Calculated properties

Zr₂TiN₄ (zirconium titanium nitride) (C2/m) by r2SCAN meta-GGA -> net moment 0.00 μB per atom
Zn2InO4 (P-1) by r²SCAN+rVV10 -> net moment 0.00 μB per atom
MnGa₂Si₃ (manganese gallium silicide) (Cmcm) by r2SCAN meta-GGA -> net moment 0.00 μB per atom
Ge2SiS6 (R-3m) by r²SCAN+rVV10 -> net moment 0.00 μB per atom
SnSi3 (P21/c) by r2SCAN meta-GGA -> net moment 0.00 μB per atom
CuFeO2 (I41cd) by r²SCAN+U -> net moment 0.00 μB per atom [measured: CuFeO2 (delafossite, rhombohedral, R-3m): saturation moment per atom 1.25 μB (powder, in a saturating field, 8 K, pulsed-field magnetization)]
AlSn₃Sb₃ (aluminum tin antimonide) (R3m) by r²SCAN+rVV10 -> net moment 0.00 μB per atom
Ag₃AlGe₂ (silver aluminum germanide) (P-4m2) by r2SCAN meta-GGA -> net moment 0.00 μB per atom
Fe₂P₃O₁₀Cl (Pc) by r2SCAN meta-GGA -> net moment 0.00 μB per atom
Cu₄ZrO₄ (copper zirconium oxide) (P2₁/c) by r2SCAN meta-GGA -> net moment 0.00 μB per atom
intermetallic LuScVFe₃ (P6₃mc) by r2SCAN meta-GGA -> net moment 0.45 μB per atom
NbS₃-HP by r²SCAN+rVV10 -> net moment 0.00 μB per atom
Mg₃Fe₉O₁₆ (magnesium iron oxide) (I-42d) by r²SCAN+U -> net moment 1.29 μB per atom
Tl₃ScO₃ (thallium scandium oxide) (C2/m) by r2SCAN meta-GGA -> net moment 0.00 μB per atom
intermetallic ScPt₂Ga₄ (R-3m) by r2SCAN meta-GGA -> net moment 0.00 μB per atom
intermetallic ScFe (C2/m) by r2SCAN meta-GGA (remark: the magnetic order is undecided) -> net moment 0.84 μB per atom
SrAu₅Al₂As (strontium gold aluminum arsenide) (P1) by r2SCAN meta-GGA -> net moment 0.00 μB per atom
Fe2SnGe (P6/mmm) by r2SCAN meta-GGA -> net moment 1.18 μB per atom
Ca3YW6Si8 (P1) by r2SCAN meta-GGA -> net moment 0.00 μB per atom
YTi4N5 (P21/m) by r2SCAN meta-GGA -> net moment 0.00 μB per atom
intermetallic MoRh₈ (P-6m2) by r2SCAN meta-GGA -> net moment 0.00 μB per atom
V₅Mn₄C₂ (vanadium manganese carbide) (I4/mmm) by r2SCAN meta-GGA -> net moment 0.37 μB per atom
CuTiO₂(TeO₃) (P2₁2₁2₁) by r²SCAN+rVV10 -> net moment 0.00 μB per atom
BaPd6TiSe2S6 (R-3) by r2SCAN meta-GGA (remark: the magnetic order is undecided) -> net moment 0.00 μB per atom